We ran GGA-PBEsol on FeB [Pnma] (+2% biaxial strain in the (010) plane) and found that its V/N is 7.9 Å³/atom. In experiments on unstrained FeB (Pnma), the volume is 8.23 Å³/atom (300 K, diffraction).
We ran GGA-PBE on CsRb3I2Br2 [I4/mmm, no. 139] and found that its elastic stiffness coefficient c33 is 23.87 GPa, its elastic stiffness coefficient c44 is 3.26 GPa, its Voigt-Reuss-Hill Poisson ratio ν_VRH is 0.281, its longitudinal sound velocity vl (polycrystalline) is 2.252 km s⁻¹, its shear sound speed (polycrystalline) is 1.244 km s⁻¹ and its Debye temperature ΘD from the average sound velocity is 111.6 K.